Formula & Symmetry & System & expt. & Method & Remark & Result \\
\hline
InTlTeO6 & P-421m, no. 113 & - & - & r2SCAN+rVV10 & - & ρ 7.85 g cm⁻³; energy above the convex hull of competing phases 43 meV/atom; cohesive energy 4.03 eV per atom \\
manganese antimonate (MnSb2O6) & P321, no. 150 & - & volume = 11.75 Å³/atom (diffraction) & r2SCAN+U & - & average volume per atom 12 Å³ per atom \\
Zn8I2O15 & P-31m, no. 162 & (11-24) surface plane & - & r²SCAN & may be polar & specific surface energy 0.8 J/m2 \\
AlSe & P63/mmc & - & - & r2SCAN+rVV10 & - & net spin moment 0.0 μ_B/atom \\
α-quartz germanium dioxide & P3121, no. 152 & - & density = 4.28 g/cm³ (hexagonal quartz-like), cohesive energy = 4.9094 eV per atom (hexagonal, 0 K) & r²SCAN & - & ρ 4.26 g cm⁻³; cohesive energy 4.95 eV per atom \\
Ba5In3HfTa3O18 & P21/m & - & - & r²SCAN & - & theoretical band-gap energy 2.8 eV \\
Th2C & P-3m1, no. 164 & (0001) surface plane & - & r²SCAN & - & vacuum work function 3.4 eV \\
K2NaSrCaY3Mn4O16 & P-1 & - & - & r²SCAN & - & elongation of the crystal's equilibrium form 1.26; flatness of the equilibrium crystal habit 2.99; percentage area of the main crystallographic form in the equilibrium habit 63 %; weighted surface energy of the Wulff shape 0.59 J/m2; formation energy of a 5-nanometer particle -2.605 eV per atom \\